Calculated properties

[DFT (r2SCAN)] molybdenum chromium silicide (Mo3Cr3Si2) (space group R32), -1.5% uniaxial strain along [0001]: volume = 12.9 Å³ per atom
[DFT (PBEsol)] Ca3 Se1 Si1 (space group P3m1): volume = 27.8 Å³ per atom
[PBE+D3(BJ)] Se7 Ta2 Te1 W2 (space group P1), +2.4% uniaxial strain along [001] (remark: doubtful: it relaxed to a cell whose proportions differ from the given one's by over 8%): volume = 21.3 Å³ per atom
[DFT (r2SCAN)] Ge-I: volume = 22.9 Å³ per atom [measured: volume 22.64 Å³/atom (298 K, diffraction)]
[rev-vdW-DF2] Mo1 Se4 Te4 W3 (space group Pm), +1.2% uniaxial strain along [100]: volume = 23.4 Å³ per atom
[PBE+D3(BJ)] CdCl2-type MgCl2: volume = 22.1 Å³ per atom [measured: volume 21.88 Å³/atom (diffraction)]
[MACE-MPA-0 (machine-learned potential)] B27 FeB, +2% biaxial strain in the (001) plane: volume = 8.0 Å³ per atom [measured: unstrained FeB (Pnma): volume 8.23 Å³/atom (300 K, diffraction)]
[EAM (force field)] Ta2W (space group Fmmm): volume = 17.2 Å³ per atom
[DFT (PBEsol)] Cd3 P1 Sb1 (space group P3m1), at 2 GPa: volume = 22.9 Å³ per atom
[DFT (PBE)] ordered InP0.5As0.5 (space group R3m): volume = 28.0 Å³ per atom
[CHGNet 0.3.0+D3(BJ) (machine-learned potential)] Mg3SeTe2 (space group P3m1), +1% biaxial strain in the (0001) plane: volume = 30.5 Å³ per atom
[PET-OMat-S+D3(BJ) (machine-learned potential)] ordered Ga0.2Al0.8Sb (space group R3m): volume = 29.1 Å³ per atom
[DFT (PBEsol)] C1 O6 Si2 (space group C222): volume = 11.7 Å³ per atom
[DFT (PBE)] In5AlAs6 (space group Cm): volume = 28.5 Å³ per atom
[DFT (PBE)] Sm4Cr5Fe3 (space group P63/mmc): volume = 17.6 Å³ per atom
[DFT (PBEsol)] manganese hafnium silicide (MnHfSi) (space group P63/mmc) (remark: doubtful): volume = 14.5 Å³ per atom
[PBE+U] potassium manganese iron oxide (K3Mn2FeO6) (space group P-1): volume = 16.6 Å³ per atom
[DFT (r2SCAN)] rhenium phosphide (Re3P) (space group I-42m): volume = 13.9 Å³ per atom
[DFT (PBEsol)] In8P3As2Sb3 (space group Pm), -1.5% biaxial strain in the (100) plane: volume = 28.8 Å³ per atom
[GFN1-xTB (tight binding)] R8 Si: volume = 19.9 Å³ per atom [measured: Si (Fd-3m): volume 20.02 Å³/atom (diffraction)]
[rev-vdW-DF2] As1 B1 (space group P63/mmc), +4.5% uniaxial strain along [11-20]: volume = 19.1 Å³ per atom [measured: unstrained As1 B1 (F-43m): volume 13.63 Å³/atom (diffraction)]
[DFT (PBEsol)] intermetallic Fe2PtNi2 (space group Cm), +1.5% biaxial strain in the (001) plane: volume = 11.9 Å³ per atom
[PET-OMat-S (machine-learned potential)] barium strontium molybdenum oxide (BaSrMo2O6) (space group P4/mmm): volume = 13.8 Å³ per atom
[PET-OMat-S (machine-learned potential)] ordered Ga0.25In0.75N (space group Cm): volume = 15.0 Å³ per atom